{"formula": "Ag2CaBaAs2", "sg": "#164", "case": "(11-20)-plane biaxial strain: -2%", "xc": "r2SCAN", "volume [Å3/atom]": 24.2}
{"formula": "Au4NiMg2", "sg": "#139", "xc": "PET-OMat-S (machine-learned potential)", "C44 [GPa]": 50.99, "Hill-averaged Poisson ratio": 0.336, "longitudinal wave velocity of the polycrystalline aggregate [km/s]": 3.560, "aggregate shear-wave velocity VS [km/s]": 1.770, "elastic-constant Debye temperature TD [K]": 226.4}
{"formula": "TlNaSeS2", "sg": "#9", "xc": "r2SCAN", "static relative permittivity": 16.4}
{"formula": "Ni3NCl2I", "sg": "#6", "xc": "PBEsol", "remark": "without LO-TO splitting", "highest-frequency Γ mode without LO–TO splitting [1/cm]": 750}
{"formula": "ZnCa2Sr3N3Cl3", "sg": "#8", "xc": "HSE06", "computed E_gap [eV]": 3.12}
{"formula": "VRbBr6", "sg": "#12", "case": "at the lattice parameters of CsVBr6", "xc": "HSE06", "computed E_gap [eV]": 1.37}
{"formula": "ordered Rb0.75K0.25I", "sg": "#65", "xc": "PBEsol", "B0 [GPa]": 11}
{"formula": "GaY", "sg": "#63", "expt.": "volume = 23.79 Å³/atom (diffraction)", "xc": "LDA", "volume [Å3/atom]": 22.4}
{"formula": "V2Ta2CN", "sg": "#44", "xc": "PBEsol", "remark": "doubtful", "bulk resistivity at room temperature [micro-ohm cm]": 103.4}
{"formula": "Pb3W4La2SiC2", "sg": "#107", "xc": "rev-vdW-DF2", "enthalpy of formation [eV atom⁻¹]": 0.18}
{"formula": "PtSnS2Se2", "sg": "#164", "case": "(0001)-plane biaxial strain: +2%, cell clamped out of plane", "xc": "rVV10", "lowest optical-branch frequency at the BZ center (negative for an imaginary mode) [1/cm]": 27.32}
{"formula": "ordered Ge0.5Si0.5C", "sg": "#115", "case": "at 5 GPa", "xc": "PBEsol on HSE06 bands+SOC", "electron mobility parallel to c at room temperature [cm²/Vs]": 2325}
{"formula": "La3TlZn2", "sg": "P-3m1", "xc": "r2SCAN", "enthalpy of formation [eV atom⁻¹]": -0.39}
{"formula": "LaMnGe", "sg": "P4/nmm", "xc": "PBEsol", "remark": "without LO-TO splitting", "highest-frequency Γ mode without LO–TO splitting [1/cm]": 252}
{"formula": "NbZr3Si2C2", "sg": "#156", "xc": "PET-OMat-S (machine-learned potential)", "modulus of rigidity (Hill average) [GPa]": 88.74, "Hill Young's modulus EH [GPa]": 223.6, "C11 [GPa]": 250.5, "C12 [GPa]": 96.90, "C13 [GPa]": 108.9, "C33 [GPa]": 269.2}
{"formula": "β-gallium(II) sulfide", "sg": "#194", "case": "+0.75% [0001] uniaxial strain", "expt.": "unstrained GaS (hexagonal (lamellar), P63/mmc): density = 3.86 g/cm³; unstrained GaS (hexagonal, P63/mmc): a = 3.57, c = 15.4 Å", "xc": "r2SCAN+D3(BJ)", "lattice parameter along the a axis [angstrom]": 3.576, "c [angstrom]": 15.60, "calculated density [g/cm3]": 3.913, "mean nearest-neighbour (NN) spacing [angstrom]": 2.326, "distance from gallium to the closest atom in its first coordination shell [angstrom]": 2.326, "maximum first-shell Ga–neighbour separation r_max [angstrom]": 2.438}